First-principles data

[r²SCAN] ZnRh₂Ta in No. 139: volume per atom = 14.5 Å3/atom
[r²SCAN] NbCs₂F₆ in No. 12: volume per atom = 19.2 Å3/atom [experimental value: NbCs2F6 (P-3m1): volume = 19.50 Å³/atom (293 K, diffraction)]
[r²SCAN] CuNi₂O₅B in No. 10: volume per atom = 9.1 Å3/atom
[r2SCAN+rVV10] Eu2PBr2 in P-3m1: volume per atom = 30.3 Å3/atom
[r²SCAN] MgY₄O₄Se₃ in No. 166: volume per atom = 17.8 Å3/atom
[r²SCAN] BiKSCl₂ in No. 11: volume per atom = 30.4 Å3/atom
[r2SCAN+U] FeO in No. 189: volume per atom = 10.2 Å3/atom [experimental value: FeO (R-3m): volume = 10.04 Å³/atom (12 K, diffraction)]
[r²SCAN] Mn3Ni8Cu2Ga3 in Pmmm: volume per atom = 11.7 Å3/atom
[r²SCAN] Mn₃Ni₂O₈ in No. 166: volume per atom = 10.5 Å3/atom
[r²SCAN] TaHfN₃ in No. 63: volume per atom = 11.0 Å3/atom
[r2SCAN+rVV10] KGdTe4 in P4/nbm: volume per atom = 33.8 Å3/atom [experimental value: volume = 33.85 Å³/atom (diffraction)]
[HSE06+D3] ZrCu₂Cl₆ in No. 147: volume per atom = 22.4 Å3/atom
[r²SCAN] Zn₂₁Sr₄₈Ba₂ in No. 10: volume per atom = 41.6 Å3/atom
[r²SCAN] TcCoO₄ in No. 109: volume per atom = 9.7 Å3/atom
[r2SCAN+U] CoAgF₃ in No. 65: volume per atom = 12.3 Å3/atom
[PBE] Bi₂Au₃K₂Cs in No. 166: volume per atom = 34.7 Å3/atom
[PBE] AuRbSe in No. 63: volume per atom = 35.5 Å3/atom [experimental value: volume = 31.76 Å³/atom (diffraction)]
[r²SCAN] Re₄HfGd in No. 186: volume per atom = 17.9 Å3/atom
[optB86b-vdW] BaTe2S in Cmcm: volume per atom = 32.2 Å3/atom
[PBE] PdCl₂ in No. 58: volume per atom = 32.3 Å3/atom
[r2SCAN+rVV10] NbTlOCl₄ in No. 5: volume per atom = 23.8 Å3/atom
[r2SCAN+U] WMnPb₂O₆ in No. 160: volume per atom = 13.7 Å3/atom
[r²SCAN] Cr₂Li₉N₇ in No. 1: volume per atom = 9.9 Å3/atom
[r2SCAN+D4] Bi₃SeS₂I₃ in No. 185: volume per atom = 34.1 Å3/atom
[r²SCAN] Sc₂Ba₂O₅ in No. 55: volume per atom = 15.6 Å3/atom
[r2SCAN+rVV10] Bi3GaO6 in R3: volume per atom = 14.3 Å3/atom
[r²SCAN] AgLi₃O₂ in No. 45: volume per atom = 10.5 Å3/atom
[PBE] L12 Rh₃Hf: volume per atom = 15.4 Å3/atom [experimental value: volume = 14.96 Å³/atom (diffraction)]
[PBE] Nb₃HfO₆ in No. 148, treated as non-magnetic: volume per atom = 14.2 Å3/atom
[r²SCAN] Hf₃Au₃NaO₈ in No. 166: volume per atom = 15.1 Å3/atom
[r²SCAN] Bi₂Ni₃S₂ in No. 22: volume per atom = 18.5 Å3/atom [experimental value: Bi2Ni3S2 (C2/m): volume = 18.28 Å³/atom (diffraction)]
[r2SCAN+U] WFeBa₂O₆ in No. 99: volume per atom = 13.9 Å3/atom [experimental value: WFeBa2O6 (I4/mmm): volume = 13.38 Å³/atom (diffraction)]